DFT results

Crystal & Symmetry & Case & Theory & Remark & Result & experiment \\
\hline
C₈O₄Se₂ & #58 & under an applied pressure of 1 GPa & r2SCAN+D3(BJ) & - & a-axis length 3.881 Å; b 8.782 Å; cell parameter along the c axis 11.45 Å; mass per unit volume 2.706 g/cm3; nearest-neighbor distance averaged over all atoms 1.347 Å; min. C–1NN distance 1.201 Å & C8O4Se2 (Pnnm): a = 4.155, b = 8.943, c = 11.601 Å (diffraction, on the paper's own axes) \\
AgCoRuV & #47 & - & PBEsol & doubtful & near-Fermi-level density of states (DOS, window half-width ≈ 0.2 eV) 0.737 states/eV per atom; Fermi-surface average of vF 2.651 10⁵ m/s; spin polarization near the Fermi level -54.86 %; arithmetic mean of the Voigt and Reuss shear moduli 110.0 GPa; VRH Young's modulus 283.0 GPa; maximum atom-resolved spin moment 1.078 μ_B & - \\
C₂F₆Se & #11 & under an applied pressure of 3 GPa & r2SCAN+D3(BJ) & - & b 7.183 Å; cell parameter along the c axis 5.550 Å; mass per unit volume 3.352 g/cm3; nearest-neighbor distance averaged over all atoms 1.491 Å & - \\
Ba2Al2O5 & Immm & - & HSE06 & - & average volume per atom 22.5 Å^3/atom & - \\
BiAuRb₂ & #63 & - & r2SCAN & - & heat of formation -0.52 eV/atom & - \\
C₄H₁₂Br₄FeN & #216 & - & SevenNet-l3i5+D3(BJ) (machine-learned potential) & - & average volume per atom 14.4 Å^3/atom & - \\
RhNiAgAl3 & Amm2 & - & MACE-MPA-0 (machine-learned potential) & - & average volume per atom 13.9 Å^3/atom & - \\
SrCa3Ir2Ag2N2 & Pmna & - & PET-MAD-S 1.6 (machine-learned potential) & - & bulk modulus B0 75 GPa & - \\
VTiSi & #129 & lattice fixed to that of HfVSi & r2SCAN & - & calculated band gap 0.00 eV & - \\
Zn2InAs2 & I4/mmm & - & PBEsol & - & lowest q = 0 optical phonon frequency ν_opt (minus sign if imaginary) 28.30 cm-1 & - \\
VGeO₄ & #82 & - & MACE-MPA-0 (machine-learned potential) & doubtful: it relaxed to a cell whose proportions differ from the given one's by over 8% & bulk modulus B0 19 GPa & - \\
W₇Al & #123 & - & PBEsol & - & near-Fermi-level density of states (DOS, window half-width ≈ 0.2 eV) 0.579 states/eV per atom & - \\
CdLiSeH & #166 & lattice fixed to that of LiZnSeH & PBEsol & - & harmonic mean of the directional hole effective masses 0.559 mₑ & - \\
Ga7P2As3Sb2 & R3m & - & PET-MAD-S 1.6+D3(BJ) (machine-learned potential) & without LO-TO splitting & ω_max(Γ) 367 cm-1 & - \\
W₂HfN & #129 & - & AM05 & - & calculated band gap 0.00 eV & - \\
H₄MnAs₃NS₆ & #146 & (0001) plane strained biaxially by +1.5% & r2SCAN+rVV10 & - & net spin moment 0.33 Bohr magnetons per atom & - \\
CrNbSe₅ & #11 & - & r2SCAN+rVV10 & - & near-Fermi-level density of states (DOS, window half-width ≈ 0.4 eV) 0.232 states/eV per atom; spin polarization near the Fermi level 36.96 %; maximum atom-resolved spin moment 3.054 μ_B & - \\
cubic perovskite lanthanum titanium trioxide & - & - & PBEsol & - & near-Fermi-level density of states (DOS, window half-width ≈ 0.2 eV) 0.396 states/eV per atom & - \\
Pt₂HfS₆ & #12 & - & rev-vdW-DF2 & - & average volume per atom 19.8 Å^3/atom & - \\
RhCoCl₆ & #148 & under an applied pressure of 3 GPa & r2SCAN & - & average volume per atom 19.1 Å^3/atom & - \\
C₁₂H₁₈Cd₂Cl₄N₆Se₂ & #2 & - & PET-OMAD-S+D3(BJ) (machine-learned potential) & - & lowest q = 0 optical phonon frequency ν_opt (minus sign if imaginary) 23.91 cm-1 & - \\
lithium metastannate & #36 & - & PBEsol & - & heat of formation -1.84 eV/atom & - \\
C & R-3m & - & rVV10 & - & average volume per atom 9.1 Å^3/atom & C (Fd-3m): volume = 5.67 Å³/atom (303 K, diffraction) \\
ErAgSi & P-62m & - & SevenNet-l3i5 (machine-learned potential) & - & heat of formation -0.60 eV/atom & - \\